First-principles data

* Al₃P₂As (P3m1, trigonal): HSE06 theoretical widest gap near the Fermi level 2.065 eV, theoretical gap between filled and empty levels 2.065 eV
* (001)-oriented perovskite YRuO₃ surface, film 5.1 angstroms in thickness: HSEsol theoretical band gap 1.66 eV; vs experiment: bulk YRuO3 (Pnma): band gap = 0.07 eV (temperature dependence of resistivity)
* Ge₂Bi₂Se₅ (P3̄m1, trigonal): r2SCAN+rVV10 hole mass (harmonic mean over directions) 0.236 m_e
* TaW intermetallic (P1̄, triclinic): HSE06 theoretical band gap 0.00 eV
* TaTi2Sn2Se10 (P3m1), P substituting for Se (site 9 of 10), 1 in 30: HSE03 density of states within about 0.4 eV of the Fermi level 0.257 states/eV per atom
* lanthanum zinc nitride (La₃ZnN) (R3̄c, rhombohedral), (112̄0)-oriented surface, film 10.6 angstroms in thickness: PBEsol surface energy 1.02 J/m2
* Ni₃Zn₄ intermetallic (P6₃/m, hexagonal), Al_Zn (next to 9 Ni and 3 Zn), 1 of 16 replaced: SG4 density of states within about 0.4 eV of the Fermi level 0.516 states/eV per atom
* Ir₃Pt intermetallic (P4/mmm, tetragonal), Fe_Pt, 1 of 8 replaced: SevenNet-l3i5 (machine-learned potential) substitution energy -0.12 eV
* Ba₂Sc₂O₂Te₃ (C2/m, monoclinic): TPSS theoretical band gap 1.08 eV
* NbRuNiAl intermetallic (F4̄3m, cubic): PBEsol bulk modulus 217 GPa
* cadmium mercury zinc sulfide (CdHg₃Zn₄S₈) (P3m1, trigonal), V_Zn[0] (site 4 of 4), 48-atom supercell: HSE06 (remark: doubtful: the run may have ended in a false, metastable or unconverged electronic or spin state) theoretical widest gap near the Fermi level 1.071 eV, net spin moment of the cell 0.000 μB, largest spin moment on one atom 0.060 μB
* Ag13In2 (P-1): PBEsol elastic Debye temperature 223.0 K